First-principles data

formula; symmetry; case; functional; result; experimental value
Ti2Pt2SnSi; P-4m2, tetragonal; -; GGA-PBEsol; "elastic stiffness coefficient c13 132.0 GPa; elastic stiffness coefficient c33 232.3 GPa; elastic stiffness coefficient c44 81.61 GPa; polycrystalline Poisson's ratio ν (Hill average) 0.320; longitudinal sound velocity v_l (polycrystalline) 5.122 km/s; polycrystalline shear wave velocity 2.636 km/s"; -
AlB2-type MgB2; P6/mmm, hexagonal; uniaxially strained by -3% along [11-20]; HSE; "electronic DOS in a window of about ±0.2 eV centered on the Fermi energy 0.181 states/eV per atom; ⟨v_F⟩ 9.609 10⁵ m/s; longitudinal stress in uniaxial tension (+) or compression (−) -13.10 GPa"; -
MgHg2ZnS4; R3m, rhombohedral; -; HISS; volume per atom 23 Å3/atom; -
Zr2Al3Ge; Pmm2; -; GGA-PBEsol; ΔE_f -0.4 eV per atom; -
SiO2; Ibam, orthorhombic; uniaxially strained by -2.4% along [100]; r²SCAN; "energy difference ΔE with respect to the unstrained lattice 1.338 meV atom⁻¹; longitudinal stress in uniaxial tension (+) or compression (−) -1.469 GPa"; -
SnSi3; P-6m2, hexagonal; uniaxially strained by +0.5% along [0001]; GGA-PBEsol; volume per atom 23 Å3/atom; -
FeB-type MnB; -; -; TM; volume per atom 8 Å3/atom; volume 8.59 Å³/atom (300 K, diffraction)
TaW3; P4/nmm; -; HSE; electronic DOS in a window of about ±0.2 eV centered on the Fermi energy 0.298 states/eV per atom; -
MgAuZn2; P4/mmm, tetragonal; -; r²SCAN; "D_calc 9.182 g/cm3; mean nearest-neighbour distance 2.801 Å; lattice constant a 3.961 Å; unit cell dimension c 4.058 Å; average of the 12 shortest interatomic distances from the Au site 2.824 Å"; -
Al5P2As2Sb; I-4m2, tetragonal; -; PET-OMat-S (machine-learned potential); bulk elastic modulus 68 GPa; -
NbNi6Cd; P4/mmm, tetragonal; -; r²SCAN; ΔE_f -0.1 eV per atom; -
Zr4AgGa; I422; -; r2SCAN+SOC; volume per atom 21 Å3/atom; -